First-principles data

| crystal | space group | case | measured | functional | volume [Å³ per atom] |
|---|---|---|---|---|---|
| Ge4SeS3 | R3m | - | - | PBE | 21.7 |
| NbBiSe₄ | Cm | - | - | PET-OMat-S (machine-learned potential) | 29.0 |
| MnZnTe₂ | Pmmm | - | - | LDA | 21.6 |
| WO₂F₂ | Pmc2₁ | (100) biaxial strain, ε = -1% | - | LDA | 17.9 |
| Sn₂GeSeTe₂ | P3̄m1 | - | - | PET-OMAD-S (machine-learned potential) | 27.6 |
| Co3Ag3Ga2 | Pmmm | - | - | MACE-MPA-0 (machine-learned potential) | 14.7 |
| cubic HfO₂ | Fm3̄m | - | volume = 11.15 Å³/atom (diffraction) | LDA | 10.4 |
| VHf₃S₈ | P3̄m1 | (0001) biaxial strain, ε = -1% | - | rVV10 | 21.3 |
| AgCo₃ | P6̄m2 | - | - | PET-OMat-S (machine-learned potential) | 12.7 |
| HfZrTi2Si4 | Pm | - | - | PET-OMat-S (machine-learned potential) | 16.3 |
| SnZr₂Pb₃O₉ | Cm | - | - | PBEsol | 14.3 |
| GeBi₂Te₄ | I4̄m2 | - | GeBi2Te4 (R-3m): volume = 29.61 Å³/atom (diffraction) | PET-MAD-S 1.6 (machine-learned potential) | 33.7 |
| InAlO3 | R-3c | - | - | SevenNet-0 (machine-learned potential) | 10.3 |
| ZrAl₂SrO₆ | Imm2 | external pressure of 1.5 GPa | - | rigid-ion Morse (force field) | 10.4 |
| NiCo₃Si₈ | Cmmm | (001) biaxial strain, ε = +1% | - | PET-MAD-S 1.6 (machine-learned potential) | 12.7 |
| A15 GaMo₃ | - | - | volume = 15.06 Å³/atom (40 K, diffraction) | MACE-MPA-0 (machine-learned potential) | 15.4 |